Calculated properties

Q: What does HSE06 give for CuCoMn2Y2Ge4 [C222, orthorhombic] (remark: doubtful)?
A: The spin polarisation near the Fermi level is -25.93 %.

Task: estimate the optB86b-vdW result for beta-TiBr3 [P63/mcm] (remark: doubtful).
Answer: spin polarisation near the Fermi level 66.75 %

Task: estimate the r2SCAN result for WCu5 [R32].
Answer: spin polarisation near the Fermi level 29.92 % and largest spin moment on one atom 0.698 μB

Task: estimate the HSE06 result for TiAlH6 [R-3] (on the lattice of CrAlH6).
Answer: spin polarisation near the Fermi level 100 % and largest spin moment on one atom 0.630 μB

Task: estimate the r2SCAN result for In2CoSc3 [P4/mmm, tetragonal] (-1.2% biaxial strain in the (110) plane).
Answer: spin polarisation near the Fermi level 6.18 %, largest spin moment on one atom 1.556 μB, energy relative to the unstrained cell 3.161 meV/atom and mean in-plane stress, positive in tension -2.151 GPa

Q: What does optB88-vdW give for Zn6CuMn [P4/mmm, tetragonal] (+2% biaxial strain in the (001) plane) (remark: doubtful)?
A: The spin polarisation near the Fermi level is -22.79 %.

Task: estimate the r2SCAN result for Ru2Co3Ag [P4/mmm].
Answer: spin polarisation near the Fermi level -12.14 % and largest spin moment on one atom 1.940 μB

Task: estimate the r2SCAN result for CoGe2 (cobalt digermanide) [Pnnm, orthorhombic] (on the lattice of IrGe2) (remark: doubtful).
Answer: spin polarisation near the Fermi level 23.96 %

Task: estimate the r2SCAN result for IrBaSiO6 [P312, trigonal] (remark: doubtful).
Answer: spin polarisation near the Fermi level 64.06 %

Task: estimate the PBEsol result for LaCeY6Ag4 [I4/mmm].
Answer: spin polarisation near the Fermi level 15.50 %, largest spin moment on one atom 0.619 μB and energy of mixing from LaY3Ag2 and CeY3Ag2 in the P4/mmm structure 7.779 meV/atom

Q: What does r2SCAN give for Cu2Co3La [P6/mmm, hexagonal]?
A: The spin polarisation near the Fermi level is -44.57 % and the largest spin moment on one atom is 1.669 μB.

Task: estimate the r2SCAN result for Ag3PdNi [P2/m] (at 8 GPa) (remark: doubtful).
Answer: spin polarisation near the Fermi level -37.63 % and largest spin moment on one atom 0.613 μB

Q: What does LDA+U give for VScF6 [Fm-3m, cubic]?
A: The spin polarisation near the Fermi level is 100 % and the largest spin moment on one atom is 1.884 μB.

Task: estimate the MS-B86bl result for CoRuZrSc [F-43m, cubic] (on the lattice of ScZrRuIr).
Answer: spin polarisation near the Fermi level 16.58 % and largest spin moment on one atom 1.198 μB

Task: estimate the r2SCAN result for cubic perovskite SrFeO3 [Pm-3m] (remark: doubtful).
Answer: spin polarisation near the Fermi level 13.05 %

Task: estimate the optB86b-vdW+U result for SnGdC [P4/nmm, tetragonal] (on the lattice of GdSnO) (remark: doubtful).
Answer: spin polarisation near the Fermi level -0.10 %

Task: estimate the PBEsol result for Ni2Lu3O6 [I4/mmm, tetragonal] (on the lattice of La3Ni2O6) (remark: doubtful).
Answer: spin polarisation near the Fermi level -7.95 % and largest spin moment on one atom 0.133 μB

Task: estimate the HSE06 result for AlNbMn [P6_3/mmc, hexagonal] (on the lattice of TiNbAl).
Answer: spin polarisation near the Fermi level 11.35 % and largest spin moment on one atom 4.016 μB

Q: What does MS-PBEl give for SnCoMn2 [F-43m, cubic] (+2% biaxial strain in the (111) plane) (remark: doubtful: the run may have ended in a false, metastable or unconverged electronic or spin state)?
A: The spin polarisation near the Fermi level is -25.26 % and the largest spin moment on one atom is 3.754 μB.

Task: estimate the r2SCAN result for Ti2CuPd5 [I4/mmm] (-2.4% biaxial strain in the (001) plane).
Answer: spin polarisation near the Fermi level 81.68 %, largest spin moment on one atom 0.535 μB, energy relative to the unstrained cell 13.57 meV/atom and mean in-plane stress, positive in tension -6.598 GPa

Q: What does SCAN give for Ba2CoSbO6 [Fm-3m] (remark: not the ground state)?
A: The spin polarisation near the Fermi level is -99.95 % and the largest spin moment on one atom is 2.994 μB.

Task: estimate the LDA result for CoTiGe [P-62m, hexagonal].
Answer: spin polarisation near the Fermi level 6.65 % and largest spin moment on one atom 0.169 μB

Q: What does rMS-RPBEl give for C15b Ni5Zr?
A: The spin polarisation near the Fermi level is -45.43 % and the largest spin moment on one atom is 0.657 μB.

Task: estimate the LDA (VWN) result for Fe2TaZr [P4/mmm, tetragonal] (remark: doubtful).
Answer: spin polarisation near the Fermi level 58.73 %

Q: What does HSE06 give for NiIrZrZn [F-43m, cubic] (on the lattice of MgZrIrNi) (remark: doubtful)?
A: The spin polarisation near the Fermi level is 99.18 % and the largest spin moment on one atom is 1.020 μB.

Q: What does r2SCAN give for La2CoNi5Cu4 [Cmmm]?
A: The spin polarisation near the Fermi level is -20.66 %, the largest spin moment on one atom is 1.787 μB and the energy of mixing from LaNi3Cu2 and LaCo3Cu2 in the P6/mmm structure is 7.340 meV/atom.

Task: estimate the HSE06 result for V3Zr3C5N [P4/mmm, tetragonal] (remark: doubtful).
Answer: spin polarisation near the Fermi level 44.07 %

Q: What does PBEsol give for Mn2CoFe3 [P4/mmm, tetragonal] (at 10 GPa) (remark: doubtful)?
A: The spin polarisation near the Fermi level is -10.06 % and the largest spin moment on one atom is 1.383 μB.

Q: What does r2SCAN give for PtPdCr6N2 [Fm-3m, cubic] (+2.25% shear strain between [001] and [110])?
A: The spin polarisation near the Fermi level is 46.05 % and the shear stress is 2.602 GPa.

Task: estimate the SCAN result for MnSb2 (manganese diantimonide) [I4/mcm, tetragonal] (remark: doubtful).
Answer: spin polarisation near the Fermi level -24.50 %

Task: estimate the PBEsol result for CuCeGe [P6_3/mmc, hexagonal] (+1.6% biaxial strain in the (0001) plane).
Answer: spin polarisation near the Fermi level 74.50 %, largest spin moment on one atom 0.685 μB, energy relative to the unstrained cell 3.201 meV/atom and mean in-plane stress, positive in tension 1.835 GPa
In experiments on unstrained CuCeGe (P63/mmc), the ordered moment is 1.11 μB (for Ce, 1.5 K, neutron powder diffraction).

Q: What does HSE06 give for CuCaF6 [R-3, rhombohedral] (remark: doubtful: the run may have ended in a false, metastable or unconverged electronic or spin state)?
A: The spin polarisation near the Fermi level is 100 % and the largest spin moment on one atom is 0.865 μB.